- Co4Ga3Pb intermetallic (space group P4/mmm, No. 123): OFR2 (remark: doubtful: it includes the strain energy of another functional's geometry) E_f -0.01 eV/atom
- akermanite dicalcium magnesium disilicate: LDA E_f -3.43 eV/atom; vs experiment: formation enthalpy = -3.347 eV/atom (akermanite, 298 K)
- FeAu9Cu2 intermetallic (space group P4/mmm, No. 123): PET-OMat-S (machine-learned potential) E_f 0.03 eV/atom
- Co5Ni2 intermetallic (space group C2/m, No. 12): N12 (remark: doubtful: it includes the strain energy of another functional's geometry) E_f 0.01 eV/atom
- Ba2SrAl2SnS9 (space group P-3m1): PBEsol E_f -1.15 eV/atom
- V5RhIn2 intermetallic (space group P-4m2, No. 115): MACE-MPA-0 (machine-learned potential) E_f 0.02 eV/atom
- C6H28N6S6Sn2 (space group P-1, No. 2): mBEEF (remark: doubtful: it includes the strain energy of another functional's geometry) E_f -0.27 eV/atom
- A15 V3Au (space group Pm-3n): optB86b-vdW (remark: doubtful: it includes the strain energy of another functional's geometry) E_f -0.06 eV/atom
- FeCoPtAu5 intermetallic (space group Pmm2, No. 25): MS-PBEl (remark: doubtful: it includes the strain energy of another functional's geometry) E_f 0.04 eV/atom
- WTe3Se8 (space group R-3m, No. 166): HSE06 (remark: doubtful: it includes the strain energy of another functional's geometry) E_f 0.01 eV/atom
- BiBa4Te2Br (space group I4/mmm, No. 139): r2SCAN E_f -1.94 eV/atom
- tungsten ruthenium cobalt silicide W2RuCo2Si4 (space group P3m1, No. 156): HSE06 E_f -0.15 eV/atom
- CaLaAuZn intermetallic (space group F-43m, No. 216): PBEsol E_f -0.53 eV/atom
- copper indium tin oxide CuInSn2O6 (space group R3, No. 146): PBEsol E_f -1.45 eV/atom
- Pd5AuIn4 (space group Immm): r2SCAN E_f -0.42 eV/atom
- orthorhombic CoMnGe: N12 (remark: doubtful: it includes the strain energy of another functional's geometry) E_f -0.34 eV/atom
- Ta12CoRh3 (space group Fm-3): PET-OMat-S (machine-learned potential) E_f -0.26 eV/atom
- TaAu3 intermetallic (space group I4/mmm, No. 139): HSE06 E_f 0.04 eV/atom
- tin vanadium molybdenum selenide Sn2VMo2Se10 (space group P-3m1, No. 164): PET-OMat-S (machine-learned potential) (remark: doubtful: it includes the strain energy of another functional's geometry) E_f -0.33 eV/atom
- Zn2Ca4N2AsP (space group Pm, No. 6): MACE-MPA-0+D3(BJ) (machine-learned potential) E_f -0.97 eV/atom
- NiCuLuBaO5 (space group P4mm, No. 99): PBEsol E_f -2.04 eV/atom
- Cu4HgSn intermetallic (space group C2/m, No. 12): r2SCAN E_f 0.14 eV/atom
- BaNa2GeSSe3 (space group P1): HSE06 E_f -1.26 eV/atom
- Ta4Si3P (space group R-3m, No. 166): PBEsol E_f -0.21 eV/atom
- zinc sulfide (space group P42/mnm, No. 136): HSE06 E_f -0.90 eV/atom; vs experiment: ZnS (F-43m): formation enthalpy = -206.1 kJ/mol, or -1.068 eV/atom
- Sc2MgSiS6 (space group R-3, No. 148): PBEsol E_f -1.35 eV/atom
- Hf2Mn3Ru (space group R-3m): PBEsol E_f -0.33 eV/atom
- hafnium vanadium telluride Hf3VTe8 (space group R-3m, No. 166): LDA (remark: doubtful: it includes the strain energy of another functional's geometry) E_f -0.63 eV/atom
- VW3S6Se2 (space group P3m1, No. 156): rVV10 E_f -0.81 eV/atom
- tantalum ruthenium germanide TaRuGe (space group P-6m2, No. 187): LDA E_f -0.38 eV/atom
- K2TeAt6 (space group I4/m, No. 87): WC (remark: doubtful: it includes the strain energy of another functional's geometry) E_f -0.77 eV/atom
- strontium lead zirconium oxide SrPbZr3O8 (space group Cm, No. 8): HSE06 E_f -3.08 eV/atom